Simulation summary

We ran PBEsol on tetragonal Cd$_{3}$Zn$_{2}$S$_{3}$Te$_{2}$ (space group I-4m2) and found that its average volume per atom is 25.8 Å3/atom.
When GaSe2 (space group P-1) is calculated with HSE06+D3, the average volume per atom is 26.9 Å3/atom.
When tetragonal NaLiBa$_{2}$Nb$_{4}$O$_{12}$ (space group I4/mmm) is calculated with PBEsol (remark: doubtful: the cell may not be fully relaxed), the average volume per atom is 12.9 Å3/atom.
When orthorhombic ZrTiAs$_{2}$TeSe (space group Imm2) is calculated with PBEsol, the average volume per atom is 19.8 Å3/atom.
We ran rev-vdW-DF2 on rock-salt strontium sulfide (space group Fm-3m) and found that its average volume per atom is 27.6 Å3/atom. In experiments on it, the volume is 27.14 Å³/atom (diffraction).
We ran PBEsol on tetragonal NbPd$_{3}$Zn$_{2}$ (space group P4/mmm) and found that its average volume per atom is 14.4 Å3/atom.
We ran PBEsol on hexagonal Mg$_{2}$Cu$_{3}$Ga (space group P6$_{3}$/mmc) and found that its average volume per atom is 14.4 Å3/atom.
When orthorhombic TiCoAl (space group Cmcm) is calculated with EAM (force field) (remark: doubtful: it relaxed to a cell whose proportions differ from the given one's by over 8%), the average volume per atom is 15.1 Å3/atom.